Computed values

Q: What does GGA-PBE give for MgMnZnN3 (Cc) (+1.2% biaxial strain in the (100) plane)?
A: The density of electronic states g(E) within roughly 0.4 eV on either side of the Fermi level is 0.225 states/eV per atom, the electron spin polarization in an energy window around EF is 22.55 %, the maximum local spin moment is 1.513 μB, the E_strain is 2.251 meV/atom and the avg. in-plane stress (+ = tension) is 2.962 GPa.

Q: What does DFT-LDA give for ZnTiWO₆ (Cm, no. 8) (+2% axial strain in the [100] direction)?
A: The longest center-to-vertex distance in the O coordination polyhedron is 2.147 Å and the average transverse strain is -0.620 %.

Task: estimate the GGA-PBE result for Sn₂Pb₃Ge₅ (I-4m2, no. 119).
Answer: mean atomic volume 32.4 Å³ per atom

Q: What does r2SCAN0 give for InSc₂AlN₄ (P2/m, no. 10)?
A: The theoretical Eg is 3.65 eV.

Task: estimate the DFT-LDA result for Mn₃PtN (P-4m2, no. 115) ((001)-plane biaxial strain: -3.6%).
Answer: density of electronic states g(E) within roughly 0.4 eV on either side of the Fermi level 0.999 states/eV per atom and maximum local spin moment 2.206 μB

Task: estimate the SCAN result for L12 Ni₃Ge (Pm-3m, no. 221) (at 6 GPa).
Answer: average vF 1.710 10⁵ m/s

In experiments on AlAs (F-43m), the highest zone-centre phonon is 363 cm⁻¹ (zinc blende, Raman).
Q: What does PBE+D3(BJ) give for zinc-blende AlAs (F-43m) (remark: without LO-TO splitting)?
A: The highest phonon wavenumber at q = 0 (without LO–TO splitting) is 363 cm-1.

Task: estimate the LDA (VWN) result for SrHg (Pm-3m, no. 221).
Answer: density of electronic states g(E) within roughly 0.2 eV on either side of the Fermi level 0.613 states/eV per atom and average vF 6.365 10⁵ m/s

Q: What does GGA-PBE give for Cs4BiTaCl12 (R-3m) (-0.5% biaxial strain in the (0001) plane) (remark: doubtful)?
A: The c-axis lattice parameter is 38.76 Å.

Task: estimate the GGA-PBE result for Ba₂TiMoO₆ (P4/mmm, no. 123) ((001)-plane biaxial strain: -1.5%).
Answer: density of electronic states g(E) within roughly 0.2 eV on either side of the Fermi level 0.233 states/eV per atom, E_strain 6.519 meV/atom and avg. in-plane stress (+ = tension) -5.264 GPa

Q: What does GGA-PBE give for BaSrCaMgSi₂O₈ (P3m1, no. 156) (-1.5% axial strain in the [0001] direction)?
A: The mean atomic volume is 13.1 Å³ per atom.

Task: estimate the GGA-PBEsol result for PdPtGeSi (Pm).
Answer: mean atomic volume 15.4 Å³ per atom

Q: What does rSCAN give for Nb₅MoN₆ (P-6m2, no. 187)?
A: The mean atomic volume is 10.9 Å³ per atom.

Task: estimate the HSE06@PBE result for Mg₄TeSSe₂ (Pm, no. 6).
Answer: theoretical minimum direct band gap 2.704 eV

Measurements on ZnSe (F-43m) find a formation enthalpy of -38 kcal/mol (298 K).
Q: What does r²SCAN give for wurtzite zinc selenide (P6₃mc, no. 186) (remark: doubtful: it includes the strain energy of another functional's geometry)?
A: The ΔHf is -0.85 eV atom⁻¹.

Q: What does GGA-PBEsol give for ZrMoN2 (P-6m2) (+1.5% biaxial strain in the (0001) plane, other dimensions held)?
A: The mean nearest-neighbour distance is 2.210 Å, the d_min(Mo–first shell) is 2.163 Å and the longest center-to-vertex distance in the Mo coordination polyhedron is 2.163 Å.

Q: What does r²SCAN give for PbSc2TiO6 (R32)?
A: The mean atomic volume is 12.8 Å³ per atom.

Task: estimate the rev-vdW-DF2 result for In₄C₂Ge (R3m, no. 160).
Answer: ΔHf 0.80 eV atom⁻¹

Task: estimate the optB88-vdW result for ZrNbC₂ (R-3m, no. 166) (+1.5% axial strain in the [0001] direction) (remark: doubtful: it includes the strain energy of another functional's geometry).
Answer: E_strain 2.145 meV/atom

Task: estimate the DFT-LDA result for Al₂BiAs (P-4m2, no. 115) (remark: without LO-TO splitting).
Answer: highest phonon wavenumber at q = 0 (without LO–TO splitting) 346 cm-1

Task: estimate the AM05 result for ordered Sn₀.₂₅Si₀.₂₅Ge₀.₅ (P3m1, no. 156) (-1.5% axial strain in the [1-100] direction).
Answer: theoretical Eg 0.00 eV

Task: estimate the PBE+U result for K₅MnO₄ (Pmn2₁, no. 31).
Answer: maximum local spin moment 3.790 μB

Task: estimate the GGA-PBE result for AgCu₂AuSn₂ (I4mm, no. 107) ((100)-plane biaxial strain: +1%).
Answer: density of electronic states g(E) within roughly 0.2 eV on either side of the Fermi level 0.341 states/eV per atom, E_strain 1.442 meV/atom and avg. in-plane stress (+ = tension) 1.128 GPa

Task: estimate the MACE-MPA-0 (machine-learned potential) result for ordered Zr₀.₅Hf₀.₅Si (Pm, no. 6).
Answer: mean atomic volume 17.3 Å³ per atom

Task: estimate the r²SCAN result for Zr₃TiPt₄Si₄ (Pm, no. 6) ((001)-plane biaxial strain: +1%).
Answer: mean atomic volume 16.2 Å³ per atom

Experiment gives NaSi (C2/c) a = 12.154, b = 6.545, c = 11.132 Å (293 K, X-ray diffraction, on the paper's own axes).
Q: What does GGA-PBEsol give for sodium silicide (NaSi) (C2/c, no. 15)?
A: The unit cell dimension a is 11.88 Å, the b is 6.384 Å, the c-axis lattice parameter is 10.90 Å, the density ρ is 1.843 g/cm^3, the mean nearest-neighbour distance is 2.657 Å and the β angle of the conventional unit cell is 117.1 deg.

Task: estimate the rVV10 result for ZnGe2SnO5 (P3m1) (remark: doubtful).
Answer: c-axis lattice parameter 14.89 Å

Q: What does GGA-PBE give for InAl₂Bi₃ (P3m1, no. 156)?
A: The bulk modulus K is 36 GPa.

Q: What does SevenNet-0 (machine-learned potential) give for Ba₂CuS₃ (P-6, no. 174) (remark: without LO-TO splitting)?
A: The highest phonon wavenumber at q = 0 (without LO–TO splitting) is 327 cm-1.

Task: estimate the CHGNet 0.3.0 (machine-learned potential) result for Ti₂InC MAX phase.
Answer: lowest zone-centre optic mode frequency (negative when imaginary) 42.36 cm-1

Task: estimate the DFT-LDA result for an atomically thin sheet of SbVN₂Cl₂ (under an in-plane biaxial strain of +0.8%).
Answer: density of electronic states g(E) within roughly 0.2 eV on either side of the Fermi level 0.360 states/eV per atom

Experiment gives Sr (Im-3m) a = 4.85 Å (γ, cI2) and a density of 2.52 g/cm³ (γ, bcc, high-temperature phase, actual measurement temperature unclear).
Q: What does GGA-PBEsol give for body-centered cubic strontium?
A: The unit cell dimension a is 4.677 Å, the density ρ is 2.844 g/cm^3, the mean nearest-neighbour distance is 4.050 Å, the d_min(Sr–first shell) is 4.050 Å and the longest center-to-vertex distance in the Sr coordination polyhedron is 4.050 Å.